Computed values

1. SbScSeSTe [Cm]: rVV10 (remark: doubtful) hole effective mass (harmonic mean over directions) 0.435 mₑ
2. Lu2Si2O7 (lutetium pyrosilicate) [C2/m]: PBEsol lowest optical phonon frequency at Γ (imaginary shown as negative) 89.23 1/cm, mean clamped-ion dielectric constant 3.327, directionally averaged long-wavelength refractive index 1.824 [expt.: Lu2Si2O7 (C2/m): refractive index 1.74 (Ce-doped)]
3. rock-salt BaO [Fm-3m], -1% biaxial strain in the (001) plane: PBEsol lowest optical phonon frequency at Γ (imaginary shown as negative) 51.23 1/cm
4. In3Ga2Tl2P7 [R3m]: PET-OMat-S (machine-learned potential) incompressibility 57 GPa
5. HfZrSnS6 [Cm], +1% biaxial strain in the (001) plane: vdW-DF3-opt1 atomic volume 22.7 A^3/atom
6. Na2PdS2 [Immm]: PBEsol hole effective mass (harmonic mean over directions) 1.155 mₑ, GH 14.09 GPa, Young's modulus (Voigt–Reuss–Hill average) 38.07 GPa, polycrystalline Poisson's ratio ν (Hill average) 0.351, aggregate compressional wave velocity VP 4.080 km/s
7. RbYRuH6 [F-43m]: LDA atomic volume 10.9 A^3/atom
8. SbTaO4 [I41/a]: GW (G₀W₀@HSE06) calculated minimum direct band gap 3.952 eV [expt.: SbTaO4 (Pna21): band gap 3.7 eV (powder, diffuse reflectance)]
9. infinite-layer CaCuO2, under uniaxial strain of +1% in the [100] direction: r²SCAN lowest optical phonon frequency at Γ (imaginary shown as negative) 139.8 1/cm
10. Ga3Al3P2Sb4 [P3m1]: N12 atomic volume 25.6 A^3/atom
11. BaAgAsO4 [Cmcm]: PBEsol electron effective mass m* 0.37 mₑ
12. K2AlH5 [P4/mmm]: HSE06+BSE refractive index at 589 nm including excitonic effects 1.943
13. CoPtF6 [R-3], at 3 GPa: r²SCAN+rVV10 atomic volume 11.3 A^3/atom [expt.: CoPtF6 (R-3) at ambient pressure: volume 12.46 Å³/atom (diffraction)]
14. ZnIn2S2Se2 [P1]: PBEsol (remark: doubtful) mean clamped-ion dielectric constant 7.313, directionally averaged long-wavelength refractive index 2.704
15. Mg6TeS5 [Cm]: r²SCAN+D4 electron effective mass m* 0.27 mₑ
16. Ga4AsPSb2 [I-4]: SCAN electron effective mass m* 0.03 mₑ
17. In5P4Sb [I-4]: r²SCAN (remark: without LO-TO splitting) highest phonon wavenumber at q = 0 (without LO–TO splitting) 332 1/cm
18. LaYNi8Ge2 [Immm]: r²SCAN enthalpy of formation -0.45 eV atom⁻¹
19. Ag2HgSnS3Se [Cm], +1% uniaxial strain along [010]: PBE0-1/3 calculated band gap 1.99 eV
20. RuIn3 [P42/mnm], +2.4% uniaxial strain along [110]: HISS calculated minimum direct band gap 1.113 eV, E_strain 5.775 meV atom⁻¹, tension-positive uniaxial stress 3.465 GPa
21. Ti3Au [I4/mmm]: TPSS calculated band gap 0.00 eV [expt.: Ti3Au (A15, Pm-3n): band gap 0 eV (a metal, no gap)]
22. Sc3Au2Rh [P4/mmm]: mBEEF enthalpy of formation -1.02 eV atom⁻¹
23. Ir5Rh [P4/mmm]: LDA atomic volume 13.7 A^3/atom
24. ZnCd5Se6 [C2]: optPBE-vdW atomic volume 25.9 A^3/atom